Calculated properties

Within GFN1-xTB (tight binding), WMoS4 (P-6m2) (+2% biaxial strain in (0001), no Poisson relaxation) (remark: doubtful: it relaxed to a cell whose proportions differ from the given one's by over 8%) is found to have a calculated Eg^dir of 0.893 eV. As measured, unstrained WMoS4 (alloy, P63/mmc) has a smallest direct gap of 1.85 eV (photoluminescence).
Cd2SeTe (R3m) was studied in HSE06@PBE, where its calculated Eg^dir equals 0.779 eV.
Within PBE, a 2D sheet of WS2 (biaxial strain ε∥ = +4%) is found to have a calculated Eg^dir of 1.359 eV.
BaCaMg4P4 (P2/m) (+2% biaxial strain parallel to (100)) was studied in PBEsol, where its calculated Eg^dir equals 1.125 eV.
cubic WO3 was studied in PBE, where its calculated Eg^dir equals 1.648 eV. When WO3 (P21/c) is measured, the smallest direct gap is 3.5 eV (direct optical gap, photoelectrochemical).
Within RPBE, ScInGa2O6 (R3) (+1.5% biaxial strain in (0001), no Poisson relaxation) is found to have a calculated Eg^dir of 2.607 eV.
Y2ScGaN4 (R-3m) was studied in HSE06+D3(BJ)-ATM, where its calculated Eg^dir equals 2.500 eV.
Zn2As2O7 (C2/m) (using the Cd2As2O7 cell parameters) was studied in PBE0@PBE, where its calculated Eg^dir equals 3.763 eV.
Within HSE06@PBE, HfZrO4 (P-4m2) (+1.6% axial strain in the [110] direction) is found to have a calculated Eg^dir of 6.217 eV.
Within PBE, SrSnO2 (P21/m) (+2.25% shear strain between [001] and [010]) is found to have a calculated Eg^dir of 1.928 eV.
Sc2InAlO6 (R3) was studied in PBE, where its calculated Eg^dir equals 3.649 eV.
Within PBEsol, GaAlN2 (Cm) is found to have a calculated Eg^dir of 2.696 eV.
Rb2AgYCl6 (Fm-3m) was studied in PBE0@PBE, where its calculated Eg^dir equals 6.589 eV.
Within HSE06@PBE, Pb2HfSnO6 (Fm-3m) (4.5 GPa) is found to have a calculated Eg^dir of 3.725 eV.
Within GW (G0W0@PBE), GaAl2Sb3 (Imm2) is found to have a calculated Eg^dir of 1.649 eV.
Within PBE, Nb2O5 (Pbam) is found to have a calculated Eg^dir of 2.551 eV. When Nb2O5 (orthorhombic, Pbam) is measured, the band gap is 3.5 eV.
A 2D sheet of AlB3N2P2 (biaxial strain ε∥ = +1.5%) was studied in PBE, where its calculated Eg^dir equals 2.350 eV.
Within HSE06, a sheet of BiSbSTe2 is found to have a calculated Eg^dir of 1.849 eV.
Within PBEsol, Sc4InAl3N8 (C2/m) is found to have a calculated Eg^dir of 1.410 eV.
ScPb2NbO6 (Pmm2) (-1% biaxial strain parallel to (010)) was studied in PBE, where its calculated Eg^dir equals 2.293 eV. In experiments on unstrained ScPb2NbO6 (alloy, Pm-3m), the band gap is 3.2 eV (optical absorption edge).
α-quartz SiO2 (P3_121) was studied in HSE06+D3(BJ), where its calculated Eg^dir equals 7.727 eV. In experiments on SiO2 (P42/mnm), the optical gap is 8.75 eV (single crystal, 290 K, optical absorption threshold).
CsInP2S6 (Imm2) was studied in PBE, where its calculated Eg^dir equals 1.646 eV.
Within HSE06@PBE, K2GaBO4 (F-43m) is found to have a calculated Eg^dir of 5.253 eV.
Within HSE06@PBE, jadeite (NaAlSi2O6) (C2/c) (-0.75% biaxial strain in the (001) plane) is found to have a calculated Eg^dir of 7.551 eV.
2H-SnS2 (P-3m1) was studied in LDA, where its calculated Eg^dir equals 1.607 eV. In experiments on it, the smallest direct gap is 2.88 eV (CdI2 type, single crystal, forbidden direct transitions, optical absorption).
Within PBE0, HfZrGe2O8 (Cmm2) is found to have a calculated Eg^dir of 4.753 eV.
In3B5N8 (Pmm2) was studied in HSE06@PBE, where its calculated Eg^dir equals 1.531 eV.
Within r²SCAN, Sc2TaNbO8 (C2) is found to have a calculated Eg^dir of 4.098 eV.
Within PBE+D3, otavite (CdCO3) (R-3c) is found to have a calculated Eg^dir of 3.670 eV.
Within PBE0@PBE, SnGeN2 (Ima2) (-3% biaxial strain parallel to (010)) is found to have a calculated Eg^dir of 2.526 eV.
Within PBE0@PBE, wurtzite SiC (-1.2% biaxial strain parallel to (10-10)) is found to have a calculated Eg^dir of 5.676 eV. Measurements on unstrained SiC (3C, F-43m) find a smallest direct gap of 6.0 eV (298 K).
Within PBE+D3, bayerite (H3AlO3) (-3% biaxial strain in (100), no Poisson relaxation) is found to have a calculated Eg^dir of 5.898 eV.